Computed values

Calculations on CuAlSeS (Cc) with HSE06 hybrid DFT yield a mean atomic volume of 20.2 Å^3/atom.
Calculations on Zn$_{16}$Hg$_8$Mg$_8$TeSe$_{31}$ (Cm) with HSEsol yield a mean atomic volume of 24.9 Å^3/atom.
Calculations on Tl$_2$CuAs (Cmcm) with r2SCAN meta-GGA yield a mean atomic volume of 25.8 Å^3/atom.
With r2SCAN meta-GGA, we obtain for SnIn$_3$Au$_8$ (Cm) a mean atomic volume of 21.6 Å^3/atom.
Calculations on MoErSr$_2$O$_6$ (P2$_1$/c) with r2SCAN+rVV10 yield a mean atomic volume of 13.6 Å^3/atom.
Calculations on 1T-PtTe$_2$ with vdW-DF-cx yield a mean atomic volume of 24.5 Å^3/atom. Experiment gives it a volume of 24.43 Å³/atom (diffraction).
With r2SCAN meta-GGA, we obtain for Sc$_5$C (R$\bar{3}$m) a mean atomic volume of 21.7 Å^3/atom.
With r2SCAN+D4, we obtain for ZnGe$_{15}$Si$_{16}$S$_{48}$ (P1) a mean atomic volume of 23.4 Å^3/atom.
With r2SCAN meta-GGA, we obtain for Zn$_4$Cu$_2$Sr$_9$O$_{14}$ (C2/m) a mean atomic volume of 15.4 Å^3/atom. Measurements on it find a volume of 15.44 Å³/atom (diffraction).
Calculations on Hf$_2$C (P$\bar{3}$m1) with r2SCAN meta-GGA yield a mean atomic volume of 16.4 Å^3/atom.
With r2SCAN meta-GGA, we obtain for SnFeRh$_2$ (I4/mmm) a mean atomic volume of 15.0 Å^3/atom.
Calculations on double perovskite TaLa$_2$LiO$_6$ with HSE06 hybrid DFT yield a mean atomic volume of 13.0 Å^3/atom.
With r2SCAN meta-GGA, we obtain for C-type La$_2$O$_3$ a mean atomic volume of 18.4 Å^3/atom. Experimentally, it has a volume of 18.62 Å³/atom (diffraction).
Calculations on Ti2CSe (P63/mmc) with r2SCAN meta-GGA yield a mean atomic volume of 13.4 Å^3/atom.
Calculations on GaNiY (Pnma) with r2SCAN+rVV10 yield a mean atomic volume of 17.6 Å^3/atom.
With r2SCAN+rVV10, we obtain for VEr$_8$Eu$_7$Te$_{16}$ (R$\bar{3}$m) a mean atomic volume of 29.9 Å^3/atom.
With PBE0, we obtain for Sc$_6$Ba$_5$O$_{14}$ (Cmc2$_1$) a mean atomic volume of 18.4 Å^3/atom.
Calculations on Ba$_3$P$_4$ (Fdd2) with r2SCAN meta-GGA yield a mean atomic volume of 30.4 Å^3/atom. As measured, it has a volume of 29.74 Å³/atom (diffraction).
Calculations on GdCuW2O8 (P-1) with r2SCAN+U yield a mean atomic volume of 12.6 Å^3/atom. When it is measured, the volume is 12.63 Å³/atom (diffraction).
With r2SCAN+rVV10, we obtain for Li2GeTe3 (Cmc21) a mean atomic volume of 30.2 Å^3/atom.
With r2SCAN+rVV10, we obtain for triclinic Al(SO4)F (P-1) a mean atomic volume of 10.6 Å^3/atom.
With r2SCAN meta-GGA, we obtain for δ′-NbN (P6$_3$/mmc) a mean atomic volume of 10.7 Å^3/atom. Experimentally, NbN (P63/mmc) has a volume of 10.55 Å³/atom (diffraction).
Calculations on Ba$_3$Te$_4$O$_{11}$ (P$\bar{1}$) with HSE06 hybrid DFT yield a mean atomic volume of 19.1 Å^3/atom. Measurements on it find a volume of 18.23 Å³/atom (diffraction).
Calculations on Ti$_8$ON$_3$ (C2/m) with DFT (PBEsol) yield a mean atomic volume of 12.0 Å^3/atom.